| Formula | Symmetry | experiment | Theory | Cell volume per atom [Å3/atom] |
|---|---|---|---|---|
| Ga2GeSe | I-42d, No. 122 | - | r2SCAN+rVV10 | 23.4 |
| SrCaSn2O6 | R-3 | - | DFT-HSE06 | 14.0 |
| CoBe2Al4 | Cmcm | - | DFT-r2SCAN | 13.2 |
| Ta2Nb4C5N | C2/m, No. 12 | - | DFT-r2SCAN | 11.2 |
| L12 HfPt3 | - | HfPt3 (P63/mmc): volume 15.83 Å³/atom (diffraction) | DFT-r2SCAN | 16.1 |
| KAgS | Cmcm, No. 63 | - | r2SCANh | 26.7 |
| MgSn2O5 | Cc, No. 9 | - | DFT-HSE06 | 11.8 |
| honeycomb lithium iridate | - | - | r2SCAN+rVV10 | 8.8 |
| CrFe3Si2 | P-3m1, No. 164 | - | DFT-r2SCAN | 10.5 |
| Hg2As3P | Pc | - | DFT-r2SCAN | 26.3 |
| Sc2BC2 | I4/mmm, No. 139 | - | DFT-PBEsol | 11.5 |
| nitrosyl fluoride | Pnma, No. 62 | - | r2SCAN+rVV10 | 12.9 |
| nickel diphosphide | Pnnm, No. 58 | NiP2 (C2/c): volume 14.59 Å³/atom (diffraction) | DFT-r2SCAN | 13.7 |
| LiCuGa2 | Fm-3m, No. 225 | - | r2SCAN+rVV10 | 13.5 |
| SiNF7 | R3m | - | r2SCAN+rVV10 | 15.9 |
| ZnGa2SiSb4 | I-4, No. 82 | - | r2SCAN+rVV10 | 27.8 |
| Tl2MgTe2 | R-3m, No. 166 | - | rev-vdW-DF2 | 32.3 |
| silver thioarsenate | I-42m, No. 121 | Ag3AsS4 (Pmn21): volume 22.33 Å³/atom (diffraction) | DFT-HSE06 | 23.1 |
| K5Na2Mg7H8F13 | P-4m2, No. 115 | - | DFT-r2SCAN | 12.3 |
| FeSe2 | Pa-3 | FeSe2 (Pnnm): volume 16.58 Å³/atom (diffraction) | DFT (LDA) | 15.0 |
| TiW3 | Immm, No. 71 | - | DFT-r2SCAN | 15.8 |
| Sc2O3 | R-3c | Sc2O3 (Ia-3): volume 11.92 Å³/atom (diffraction) | DFT-r2SCAN | 11.7 |
| TiBeB | Imma, No. 74 | - | DFT-r2SCAN | 9.8 |
| Ti3TaN4 | Pm-3m, No. 221 | - | DFT-r2SCAN | 9.8 |
| CaCo3Ti4O12 | Im-3 | - | r2SCAN+U | 10.3 |
| Sr4La4Al6WSiO24 | Cmmm, No. 65 | - | DFT-r2SCAN | 11.0 |
| titanium(III) oxide | Ibca, No. 73 | Ti2O3 (R-3c): volume 10.53 Å³/atom (diffraction) | r2SCAN+U | 11.1 |
| Ga3OCl5 | P-1 | - | r2SCAN+rVV10 | 26.4 |
| Lu2I5Cl | F222 | - | DFT-r2SCAN | 54.1 |
| Au2Si | Fm-3m | - | DFT-r2SCAN | 17.9 |
| NaPbAt3 | Imm2 | - | r2SCAN+rVV10 | 41.8 |
| CuMg4V3O12 | I-42d | - | DFT-HSE06 | 11.2 |